Computed values

DFT (PBEsol) predicts that L-Mg2NF (external pressure of 10 GPa) has a theoretical smallest valence-to-conduction band gap at the same k-point of 2.556 eV.
sX-LDA gives ordered MgS0.5Te0.5 (P3m1) (-2% uniaxial deformation along [0001]) a theoretical smallest valence-to-conduction band gap at the same k-point of 2.097 eV, a strain energy of 1.892 meV per atom and a σ (uniaxial, tension positive) of -1.120 GPa.
hybrid DFT (HSE06) gives ordered Mg0.5Zn0.5O (Cmmm) (+0.5% biaxial strain parallel to (001)) a theoretical smallest valence-to-conduction band gap at the same k-point of 3.790 eV. In experiments on Mg0.5Zn0.5O (alloy, P63mc), the band gap is 4.5 eV (film).
hybrid DFT (HSE06) gives SnTiO3 (P21/m) (+2.4% biaxial strain parallel to (010)) a theoretical smallest valence-to-conduction band gap at the same k-point of 3.319 eV.
r2SCANh gives CuGa3P2S2 (P-4m2) a theoretical smallest valence-to-conduction band gap at the same k-point of 1.711 eV.
HSE06+D3(BJ) gives WSSe (P3m1) a theoretical smallest valence-to-conduction band gap at the same k-point of 1.658 eV. Measurements on WSSe (alloy, P63/mmc) find an optical gap of 1.77 eV (1 layer, micro-photoluminescence peak).
hybrid DFT (HSE06) gives BaBi2B2O7 (R32) a theoretical smallest valence-to-conduction band gap at the same k-point of 3.922 eV.
PBE0 predicts that Mg4Zn3HgAs4 (P1) has a theoretical smallest valence-to-conduction band gap at the same k-point of 1.453 eV.
hybrid DFT (HSE06) predicts that titanium(IV) oxide-II (Pbcn) (strained +3.6% in shear between [001] and [100]) has a theoretical smallest valence-to-conduction band gap at the same k-point of 4.244 eV. As measured, unstrained TiO2 (anatase, I41/amd) has a smallest direct gap of 3.5 eV.
evGW0@r2SCAN gives Sr2SnTe3Se (Ama2) a theoretical smallest valence-to-conduction band gap at the same k-point of 2.628 eV.
hybrid DFT (HSE06) predicts that Ga3AlPAs3 (Pmm2) (-3% biaxial strain parallel to (001)) has a theoretical smallest valence-to-conduction band gap at the same k-point of 2.036 eV.
hybrid DFT (HSE06) gives KTlS (P21/m) a theoretical smallest valence-to-conduction band gap at the same k-point of 2.456 eV.